InAl₄SbAs₄ (space group R3m, No. 160), +1% biaxial (11-20) strain at constant perpendicular cell length
functional: HSEsol+SOC
calculated smallest direct gap: 1.049 eV
energy relative to the unstrained cell: 2.594 meV/atom
mean in-plane stress, positive in tension: 1.644 GPa

HfPt₄S₁₀ (space group C2/m, No. 12)
functional: rVV10
calculated smallest direct gap: 0.795 eV

GeIBr2 (space group C2/m), at 4 GPa
functional: RS-DDH
calculated smallest direct gap: 3.611 eV

Na₂CsNbO₄ (space group I-42m, No. 121), -3% biaxial (001) strain at constant perpendicular cell length
functional: DFT-HSE06
calculated smallest direct gap: 5.561 eV
energy relative to the unstrained cell: 12.29 meV/atom
mean in-plane stress, positive in tension: -3.918 GPa

MgZn₃O₄ (space group P-4m2, No. 115), +3% isotropic strain within the (001) plane
functional: TPSS
calculated smallest direct gap: 1.185 eV
observed: Mg0.25Zn0.75O (alloy, wurtzite, P63mc): band gap 3.8 eV (film, 300 K, optical absorption)

Al2PAs (space group C2/m)
functional: TPSSh
calculated smallest direct gap: 1.109 eV

Ga2AlN2P (space group Imm2), +0.8% biaxial strain in the (001) plane
functional: DFT-HSE06
calculated smallest direct gap: 1.243 eV

cadmium germanium diphosphide chalcopyrite, +0.5% isotropic strain within the (001) plane
functional: DFT-HSE06
calculated smallest direct gap: 1.626 eV
energy relative to the unstrained cell: 0.356 meV/atom
mean in-plane stress, positive in tension: 0.505 GPa
observed: unstrained CdGeP2 (I-42d): band gap 1.8 eV